Computed values

[HSE06] Al₅As₂N₂P [Cm]: calculated band gap = 1.39 eV
[PBEsol] Ti₄W [R3̄m]: V/N = 16.2 Å³/atom
[HSE06] Cd4SnGeO8 [C2/m], +1.5% biaxial strain in the (010) plane, other dimensions held (remark: without LO-TO splitting): highest Γ-point phonon frequency = 625 cm^-1
[HSE06] Al₃Cu₂Nb [P4/mmm], on the lattice of NbPd2Al3: calculated band gap = 0.00 eV
[PET-OMat-S (machine-learned potential)] AuCrS₂ [R3̄m]: V/N = 19.4 Å³/atom; vs measured: AuCrS2 (R3m): volume = 18.78 Å³/atom (diffraction)
[PBEsol] CuGaSeTe [I2₁2₁2₁] (remark: without LO-TO splitting): highest Γ-point phonon frequency = 221 cm^-1
[PBEsol] LiNi₄Sb [C2/m] (remark: without LO-TO splitting): highest Γ-point phonon frequency = 502 cm^-1
[DD-RSH-CAM] I₄ORbTa [C2]: calculated band gap = 2.40 eV
[PET-OMat-S (machine-learned potential)] GeSi₃Sn₂Sr₄ [Cm]: V/N = 27.7 Å³/atom
[r2SCAN] IrRh₅V₂ [I4/mmm]: density of electronic states g(E) within roughly 0.4 eV on either side of the Fermi level = 0.655 states/eV per atom, largest normal-mode wavenumber at the simulation cell's Brillouin-zone center = 282.4 cm^-1, excess enthalpy over a mechanical mixture of Pm3̄m VIr₃ and Pm3̄m VRh₃ = -4.740 meV/atom
[PET-OMat-S (machine-learned potential)] ordered Cd₀.₅Hg₀.₅S [Pmc2₁]: E_f = -0.38 eV atom⁻¹
[CAM-B3LYP] S₄Se₆Sn₄Ti [P3m1]: calculated min. direct gap = 3.659 eV
[HISS] AlRuZr [Cmcm]: calculated band gap = 0.00 eV
[r2SCAN] Sc₂Se₃ (scandium(III) selenide) [P2₁/m]: orientationally averaged effective hole mass (harmonic average) = 0.511 m0
[r²SCAN+SOC] ZrNb2ReS8 [P3m1], +1.6% biaxial strain in the (0001) plane: largest absolute orbital contribution to an atom's magnetic moment = 0.016 μB
[r2SCAN] Cu2HgSnS4 [I-42m], +1% uniaxial strain along [110]: mean transverse normal strain = -0.326 %
[PET-MAD-S 1.6 (machine-learned potential)] chalcopyrite magnesium silicon nitride: lowest optical-branch frequency at the BZ center (negative for an imaginary mode) = 295.8 cm^-1
[PBEsol] Ag₂Rb₂SeTe [P6̄m2]: V/N = 31.1 Å³/atom
[mBEEF] PtRu₃ [Pm3̄m], on the lattice of PtCu3: density of electronic states g(E) within roughly 0.2 eV on either side of the Fermi level = 0.774 states/eV per atom, ⟨vF⟩ = 7.399 10⁵ m/s
[optB88-vdW] Rb4HClBr2 [P2/m]: average electron effective mass = 1.36 m0
[SCAN0] half-Heusler AsCoZr, -2.4% biaxial strain in the (001) plane: calculated band gap = 2.74 eV
[LAK] CoMo₂Ti₃ [P4/mmm]: magnetization M = 0.05 Bohr magnetons per atom
[rVV10] hexagonal gallium telluride [P6₃/mmc], +2.4% uniaxial strain along [1-100], other dimensions held: density of electronic states g(E) within roughly 0.2 eV on either side of the Fermi level = 0.027 states/eV per atom, total energy per atom referenced to zero strain = 3.574 meV/atom, σ (uniaxial, tension positive) = 1.471 GPa
[r2SCAN] AlCu₂Sn₃ [Fmm2]: first-shell Sn bond distance (max.) = 3.507 Å
[PBEsol] MgMn₄Nb [F4̄3m]: E_f = -0.04 eV atom⁻¹
[HSE06] ordered Ga₀.₅Al₀.₅N [Cm], +1.5% uniaxial strain along [100]: calculated band gap = 4.19 eV
[rVV10] ReS₄Zr [Cm] (remark: without LO-TO splitting): highest Γ-point phonon frequency = 375 cm^-1
[PET-OMAD-S (machine-learned potential)] Ga₂LaN₅Sc₂ [R3̄m] (remark: without LO-TO splitting): highest Γ-point phonon frequency = 625 cm^-1
[PBEsol] Ba₃OSSe₃Si [Cm]: speed of sound (shear waves, polycrystal) = 1.806 km/s, ΘD (elastic) = 196.3 K
[r2SCAN] ordered Sr₀.₅Ca₀.₅O₂ [C2], +1.5% biaxial strain in the (001) plane: first-shell Sr bond distance (max.) = 2.554 Å, out-of-plane strain normal to (001) = -1.376 %
[PBEsol+DMFT] AlCo₂Cr [Fm3̄m]: maximum long-time d-shell magnetic moment in the paramagnetic phase = 2.286 μB, maximum instantaneous local moment of a d shell = 2.868 μB
[rMS-RPBEl] Pd₃PtSn₄ [Pm]: V/N = 19.3 Å³/atom